Calculated properties

SrB$_{2}$SiS$_{6}$ (space group P1), same cell size and shape as BaB$_{2}$SiS$_{6}$ / PBEsol (remark: without LO-TO splitting) / highest zone-center phonon: 699 cm-1
epsilon-InSe (space group P-6m2), at 6 GPa / r2SCAN+D3(BJ) (remark: without LO-TO splitting) / highest zone-center phonon: 254 cm-1 [measured: InSe (P-6m2) at ambient pressure: highest zone-centre phonon 226 cm⁻¹ (Raman scattering)]